First-principles data

Experiment gives SnO (P4/nmm) a volume of 18.13 Å³/atom (296 K, diffraction). orthorhombic SnO in Cmcm, #63 was studied in r²SCAN+rVV10, where its volume equals 18.0 Å³ per atom.
When CuInS2 (I-42d) is measured, the volume is 21.22 Å³/atom (diffraction). chalcopyrite CuInS2 in I-42d was studied in r²SCANh, where its volume equals 21.2 Å³ per atom.
Within r2SCAN, hexagonal Ni₃Ca in P6₃/mmc, #194 is found to have a volume of 16.5 Å³ per atom.
monoclinic ordered Cd₀.₀₆₂₅Zn₀.₉₃₇₅O in Cm, #8 was studied in r²SCANh, where its volume equals 12.0 Å³ per atom.
rhombohedral SrTiB₂O₆ in R3̄, #148 was studied in HSE06, where its volume equals 11.3 Å³ per atom.
Within r2SCAN, Ba2CrTaO6 in P63/mmc is found to have a volume of 13.4 Å³ per atom.
In the lab, Al2BaO4 (P6322) shows a volume of 14.82 Å³/atom (diffraction). Within r2SCAN, orthorhombic Al₂BaO₄ in Pnma, #62 is found to have a volume of 11.8 Å³ per atom.
RuAsTe in P21/c was studied in r²SCAN+rVV10, where its volume equals 19.7 Å³ per atom.